Calculated properties

monoclinic zinc diarsenide by HSE06 → volume 24 Å³ per atom [experimental value: volume = 23.29 Å³/atom (diffraction)]
Ag$_2$BeSiTe$_4$ (I$\bar{4}$) by HSEsol → volume 27 Å³ per atom
BTe (P6$_3$/mmc) by r²SCAN+rVV10 → volume 21 Å³ per atom
Cd3In2Se6 (R3) by r²SCAN+rVV10 → volume 29 Å³ per atom
BiMn$_2$O$_6$ (P$\bar{3}$1m) by r2SCAN → volume 11 Å³ per atom
potassium lanthanum sulfide (KLaS$_2$) (R$\bar{3}$m) by HSE06 → volume 29 Å³ per atom [experimental value: volume = 28.79 Å³/atom (300 K, diffraction)]
β-VO(SO4) (Pnma) by r²SCAN+U → volume 12 Å³ per atom [experimental value: volume = 11.72 Å³/atom (diffraction)]
SrMg$_2$Ga$_2$N$_4$ (P4/m) by r2SCAN → volume 13 Å³ per atom
ZrBe (Pm-3m) by r2SCAN → volume 16 Å³ per atom
Bi$_{24}$OsSb$_7$S$_{48}$ (P1) by r²SCAN+rVV10 → volume 26 Å³ per atom
HfNb$_3$C$_4$ (Pm$\bar{3}$m) by r2SCAN → volume 12 Å³ per atom
Er$_3$CuGa$_2$Al$_3$ (P$\bar{6}$2m) by r2SCAN → volume 19 Å³ per atom